We ran LAK on NaIO2Cl2 (space group Cmcm) and found that its calculated bandgap energy is 3.45 eV. When trigonal tellurium (space group P3121) is calculated with PBE+D3 (remark: doubtful: the gap is so narrow that the bands may be crossed or inverted), the calculated bandgap energy is 0.12 eV. In experiments on it, the band gap is 0.33 eV. We ran HSE06@PBE on tungsten triselenide (space group P4/mbm) (-0.75% biaxial strain parallel to (001)) and found that its calculated bandgap energy is 0.83 eV. When 15R-silicon carbide (under biaxial strain of +1.5% in the (0001) plane, other dimensions fixed) is calculated with mBJ, the calculated bandgap energy is 2.84 eV. Experimentally, unstrained SiC (15R, R3m) has a band gap of 2.99 eV (indirect, exciton gap). When MoTiSi2 (space group Pmm2) is calculated with TPSS, the calculated bandgap energy is 0.00 eV. We ran DFT-LDA on Ca2AsH (space group P-6m2) (at 6 gigapascals) and found that its calculated bandgap energy is 1.31 eV. We ran r2SCAN meta-GGA on cubic GeTe (space group Fm-3m) and found that its calculated bandgap energy is 0.18 eV. Measurements on GeTe (distorted rock salt, R3m) find a band gap of 0.6 eV. We ran LAK on ordered W0.5Mo0.5N (space group Pmm2) (shear strain of +6.75% between the [010] and [100] directions) and found that its calculated bandgap energy is 0.00 eV. When B2NP (space group Cm) (+2.4% uniaxial strain along [001], other dimensions held) is calculated with HSE06 hybrid DFT, the calculated bandgap energy is 0.00 eV. When rutile titanium dioxide (space group P42/mnm) (under biaxial strain of +1% in the (001) plane, other dimensions fixed) is calculated with HSE06 hybrid DFT, the calculated bandgap energy is 3.30 eV. As measured, unstrained TiO2 (rutile, P42/mnm) has a band gap of 3.05 eV (approximate). We ran DFT-LDA on NbTaCN (space group R-3m) (R-3m ordering, 38% unlike pairs) and found that its calculated bandgap energy is 0.00 eV. When ordered Hg0.5Zn0.5S (space group P3m1) (shear strain of +4.5% between the [1-100] and [11-20] directions) is calculated with HSE06@PBE, the calculated bandgap energy is 1.19 eV. We ran WC on bismuth antimonate (space group Cmmm) and found that its calculated bandgap energy is 0.75 eV. We ran DFT (PBEsol) on A15 Cr3Ge (under biaxial strain of +2% in the (001) plane, other dimensions fixed) and found that its calculated bandgap energy is 0.00 eV. When unstrained Cr3Ge (A15, Pm-3n) is measured, the band gap is 0 eV (a metal, no gap). When ordered ZnCl1.5Br0.5 (space group P-6m2) is calculated with GW (G0W0@PBE), the calculated bandgap energy is 2.83 eV. When gamma-silicon nitride (space group Fd-3m) is calculated with PBE0, the calculated bandgap energy is 5.38 eV. Experimentally, it has a band gap of 5.05 eV (γ, spinel). We ran DFT (PBEsol) on ReK2Cl3Br3 (space group R3m) (shear strain of +4.5% between the [0001] and [1-100] directions) and found that its calculated bandgap energy is 0.79 eV. When In2GaAlO6 (space group P-6m2) (+1% biaxial strain in the (11-20) plane) is calculated with HSE06@PBE, the calculated bandgap energy is 3.35 eV. When GeSi2 (space group Cm) (uniaxial strain ε = +1.6% along [010]) is calculated with GFN1-xTB (tight binding), the calculated bandgap energy is 0.32 eV. When NbTaLi2O6 (space group C2/c) is calculated with r2SCAN meta-GGA, the calculated bandgap energy is 4.23 eV. We ran r2SCAN meta-GGA on cadmium selenide (space group Fm-3m) (remark: doubtful: so small a gap may close between the k-points) and found that its calculated bandgap energy is 0.03 eV. Measurements on CdSe (P63mc) find a band gap of 1.8 eV (0 K). When Re2AuNaO8 (space group I-4) is calculated with AM05, the calculated bandgap energy is 1.24 eV. We ran DFT (PBEsol) on kesterite-type CZTS (-1.6% biaxial strain parallel to (001)) and found that its calculated bandgap energy is 0.17 eV. We ran r2SCAN+D3(BJ) on rutile germanium dioxide (+1% biaxial strain parallel to (100)) and found that its calculated bandgap energy is 2.15 eV. As measured, unstrained GeO2 (rutile, P42/mnm) has a band gap of 4.68 eV. When Mo3TaS4Se4 (space group P3m1) (+1% biaxial strain parallel to (0001)) is calculated with DFT-LDA, the calculated bandgap energy is 0.00 eV. When a two-dimensional (2D) nanosheet of Bi2SSeTe is calculated with HSE03, the calculated bandgap energy is 1.67 eV. We ran r2SCAN meta-GGA on NbCuO3 (space group R-3c) and found that its calculated bandgap energy is 0.41 eV. Measurements on NbCuO3 (monoclinic, C2/m) find a band gap of 2.0 eV. We ran PBE0 on SnTi2Ca3O9 (space group Amm2) and found that its calculated bandgap energy is 4.79 eV. When MoSSe (space group P-6m2) (uniaxial strain ε = +0.5% along [0001]) is calculated with PBE0@PBE, the calculated bandgap energy is 1.89 eV. Experimentally, MoSSe (P3m1) has an optical gap of 1.78 eV (film, 1 layer, 0 K, photoluminescence of the neutral exciton). When Ni3Pd3GeSi2 (space group P-6) (under biaxial strain of +1.5% in the (0001) plane, other dimensions fixed) is calculated with DFT (PBEsol), the calculated bandgap energy is 0.00 eV. We ran DFT (PBEsol) on Cr2Fe2C (space group P4/mmm) (+2% uniaxial strain along [001]) (remark: doubtful) and found that its calculated bandgap energy is 0.00 eV. We ran DFT-LDA on Y6ScInN8 (space group R-3m) (-2% biaxial strain in the (10-10) plane) and found that its calculated bandgap energy is 0.20 eV.